First-principles data

r²SCAN predicts that neutral V_Pd (next to 9 Pd and 3 Pt) in PtPd2 in P-3m1 (cell size N_atoms = 24) has an average nearest-neighbor outward relaxation at the defect site of -0.030 angstrom and a greatest distance moved by any host atom of 0.066 angstrom.
PET-OMAD-S (machine-learned potential) predicts that the (11-20) surface of TiS in P-6m2 (6.4 Å film) has a specific surface energy of 1.78 J/m^2.
GGA-PBEsol predicts that NbSi in Fm-3m has a DOS near EF (about ±0.4 eV) of 0.675 states/eV per atom.
GGA-PBEsol gives Li4SiGeO6 in Cm a lattice parameter along the a axis of 5.425 angstrom, a unit-cell edge length b of 9.505 angstrom, a lattice parameter c of 4.759 angstrom, a ρ_calc of 3.038 g/cm³, a mean distance to the closest neighbouring atom of 1.757 angstrom and a lattice parameter β (conventional cell) of 90.18 degrees.
LDA gives Ge2BiSbTe5(010) surface in Cm (12.1-Å-thick slab) (remark: doubtful: it includes the strain energy of another functional's geometry) a specific surface energy of 0.28 J/m^2.
GGA-PBEsol predicts that In3GaAsP3 in Pm has a ρ_calc of 4.894 g/cm³, a mean distance to the closest neighbouring atom of 2.468 angstrom, a lattice parameter along the a axis of 7.130 angstrom, a unit-cell edge length b of 4.110 angstrom, a lattice parameter c of 7.147 angstrom and a lattice parameter β (conventional cell) of 109.5 degrees.
r2SCAN+D3(BJ) predicts that Hf2Sn2S3Te5 in Pm has a ρ_calc of 6.277 g/cm³, a mean distance to the closest neighbouring atom of 2.677 angstrom, a lattice parameter along the a axis of 6.920 angstrom, a unit-cell edge length b of 3.823 angstrom, a lattice parameter c of 13.29 angstrom and a lattice parameter β (conventional cell) of 90.50 degrees.
GGA-PBEsol gives Th3Ge2(101) surface in P4/mbm (3.6-Å-thick slab) an electron work function of 3.55 eV.
PBE+D3(BJ) gives a freestanding sheet of BiTaSe4 in Cm (layer number N = 1) a cleavage energy of 0.43 J/m^2.
r2SCAN+D4 gives alpha-quartz SiO2(0001) surface (9.1-Å-thick slab) an EA of 4.41 eV. Experiment gives SiO2 (amorphous) an electron affinity of 0.9 eV (300 K, approximate).
GGA-PBEsol predicts that CoNiSi4(100) surface in C2/m (12.3-Å-thick slab) has a specific surface energy of 1.55 J/m^2.
GGA-PBE gives PdNiGeSi(110) surface in Pmm2 (9.3-Å-thick slab) an electron work function of 4.64 eV.
r²SCAN gives LuB2C2 in P4/mbm a ρ_calc of 7.562 g/cm³, a mean distance to the closest neighbouring atom of 1.734 angstrom, a lattice parameter along the a axis of 5.302 angstrom, a lattice parameter c of 3.446 angstrom and an average distance from Lu to its 16 nearest neighbors of 2.658 angstrom. Experiment gives LuB2C2 (P4/mbm) a = 5.321, c = 3.447 Å (diffraction).
GGA-PBEsol gives Ga_Ge (site 1 of 2) in R8 Ge (substitution level 1/32) a DOS near EF (about ±0.4 eV) of 0.157 states/eV per atom.
r²SCAN predicts that face-centered cubic Ru has a νH of 0.253, a polycrystalline longitudinal sound velocity of 6.938 km s⁻¹, a shear sound speed (polycrystalline) of 3.992 km s⁻¹ and a Debye temperature derived from elastic moduli of 553.5 K. Experiment gives Ru (P63/mmc) a longitudinal speed of sound of 6530 m/s. Experiment gives Ru (hcp, P63/mmc) a Poisson's ratio of 0.25 (298 K, annealed) and a transverse speed of sound of 3740 m/s. Experiment gives Ru (hexagonal, P63/mmc) a Debye temperature of 600 K.
GGA-PBE predicts that MgSnGeSiN4 in P1 has a ρ_calc of 4.817 g/cm³, a mean distance to the closest neighbouring atom of 1.903 angstrom, a lattice parameter along the a axis of 5.481 angstrom, a unit-cell edge length b of 5.487 angstrom, a lattice parameter c of 6.873 angstrom and an average distance from Mg to its 4 nearest neighbors of 2.158 angstrom.
LDA predicts that Na5CoSO2 in P4/mmm has a maximum local spin moment of 1.754 μB.
r²SCAN gives Mg3HgZn4S8 in R3m a me* of 0.20 m0.
optB88-vdW predicts that Cs4SnPb3I12 in Im-3m has a me* of 0.17 m0.
GGA-PBEsol gives Ti_Mn in orthorhombic MnAl6 (substitution level 1/4) a lattice parameter along the a axis of 7.581 angstrom, a unit-cell edge length b of 6.474 angstrom, a lattice parameter c of 8.876 angstrom, an average bond length at the dopant site (10 nearest neighbors) of 2.642 angstrom and a ΔV/V (per-atom volumes) of 3.586 %.
GGA-PBE predicts that neutral V_Sn in alpha-Sn (cell size N_atoms = 32) has a DOS near EF (about ±0.4 eV) of 0.322 states/eV per atom.
HSE06 predicts that a sheet of VBr3 in R-3 (1 layer) has a calculated Eg of 2.50 eV.
PBE+D3(BJ) predicts that a freestanding sheet of Mn4Se3Te in Amm2 (number of layers: 2) has a cleavage energy of 0.52 J/m^2.
MACE-MPA-0 (machine-learned potential) predicts that S_P (site 1 of 3) in Ga4P3As in R3m (substitution level 1/12) has a substitutional energy of -0.13 eV.